* cubic Ni in #225: PBE compression modulus 196 GPa [observed: bulk modulus = 187.6 GPa (0 K)]
* monoclinic yttrium scandium aluminum nitride (YScAlN3) in #12: PET-OMAD-S (machine-learned potential) compression modulus 173 GPa